DFT results

- Sc4InAl2GaN8 (P2/m): DFT-PBEsol volume per atom 10.5 Å^3/atom
- tetragonal ordered Mg₀.₅Zn₀.₅O (P4̄m2), under biaxial strain of +2.4% in the (100) plane: RPBE volume per atom 13.0 Å^3/atom
- orthorhombic WCrO₄ (Immm): DFT-PBE volume per atom 10.7 Å^3/atom
- NaCl-type HfC, ε_[001] = -2%, uniaxial: TPSS volume per atom 12.3 Å^3/atom
- orthorhombic SiTeO₄ (Cmmm): DFT-PBEsol volume per atom 11.0 Å^3/atom
- cubic Cs₂GeF₆ (Fm3̄m): DFT-r2SCAN volume per atom 20.1 Å^3/atom [measured: volume 20.18 Å³/atom (diffraction)]
- tetragonal BaTe₂ (I4/mcm): PET-OMAD-S (machine-learned potential) volume per atom 37.3 Å^3/atom
- tetragonal Mg₂ZrTiO₆ (P4/mmm): DFT-PBE volume per atom 12.7 Å^3/atom
- tetragonal CuGaI₄ (I4̄), under biaxial strain of +2.25% in the (001) plane: DFT-PBE volume per atom 43.1 Å^3/atom [measured: unstrained CuGaI4 (I-4): volume 35.91 Å³/atom (diffraction)]
- monoclinic HfTiGe₂Si₂ (C2), ε_[001] = +1.6%, uniaxial: SevenNet-0 (machine-learned potential) volume per atom 16.1 Å^3/atom
- alpha-NaAlO₂: PET-OMat-S (machine-learned potential) volume per atom 9.8 Å^3/atom
- body-centered cubic Mo, at a pressure of 6 GPa: CHGNet 0.3.0 (machine-learned potential) volume per atom 15.6 Å^3/atom [measured: Mo (Im-3m) at ambient pressure: volume 15.57 Å³/atom (diffraction)]
- hexagonal RbFeCl₃ (P6₃/mmc), under biaxial strain of +1% in the (0001) plane: DFT-PBEsol volume per atom 24.6 Å^3/atom
- tetragonal YCd₄SbO₄ (P4/mmm): DFT-PBE volume per atom 18.5 Å^3/atom
- orthorhombic Ni₅Al₃ (Cmmm), under biaxial strain of -3% in the (001) plane: PET-OMat-S (machine-learned potential) volume per atom 11.2 Å^3/atom
- cubic NaAg₃I₄ (P4̄3m), under biaxial strain of +1.5% in the (001) plane: GFN1-xTB (tight binding) volume per atom 37.1 Å^3/atom
- Ga2AsSb (P3m1): WC volume per atom 26.2 Å^3/atom
- rhombohedral NaBiSe₂ (R3̄m): DFT-PBEsol volume per atom 26.4 Å^3/atom
- hexagonal NaNbSeS (P6̄m2), ε_[0001] = -2.25%, uniaxial: DFT (LDA) volume per atom 17.8 Å^3/atom
- hexagonal ordered CuSe₀.₅Te₀.₅ (P6̄m2), ε_[0001] = +0.8%, uniaxial: DFT (LDA) volume per atom 18.1 Å^3/atom
- rhombohedral Li₂Ga₂Se₃Te (R3m): PBE+D3(BJ) volume per atom 22.4 Å^3/atom
- TiO2(B) (C2/m), -3% biaxial strain in the (001) plane: SevenNet-l3i5 (machine-learned potential) volume per atom 11.9 Å^3/atom [measured: unstrained TiO2 (P42/mnm): volume 10.41 Å³/atom (diffraction)]
- zinc-blende ZnSe (F4̄3m): MS2 volume per atom 22.6 Å^3/atom [measured: volume 22.76 Å³/atom (diffraction)]
- rhombohedral Pb₃HgTe₄ (R3̄m): DFT-PBE volume per atom 33.8 Å^3/atom
- monoclinic IrCoSi₂ (P2₁), ε_[001] = -2.4%, uniaxial: DFT-PBE volume per atom 12.2 Å^3/atom
- Au7Cu3 (C2), +3% biaxial strain in the (100) plane: DFT-PBE volume per atom 16.9 Å^3/atom
- monoclinic Li₄HfCO₆ (C2), at a pressure of 16 GPa: AM05 volume per atom 9.0 Å^3/atom
- rhombohedral Hf₃V₂N₅ (R3̄m), ε_[0001] = +1%, uniaxial: MACE-MPA-0 (machine-learned potential) volume per atom 10.6 Å^3/atom
- tetragonal SrPd₂As₂ (P4/nmm): DFT-PBE volume per atom 20.6 Å^3/atom
- hexagonal ordered Si₀.₅Sn₀.₅ (P6₃/mmc): optB86b-vdW volume per atom 22.6 Å^3/atom
- tetragonal TlAl₂CAs (P4mm): DFT-PBEsol volume per atom 20.2 Å^3/atom
- Zr2CoAuIn (Cmmm): DFT-PBEsol volume per atom 18.2 Å^3/atom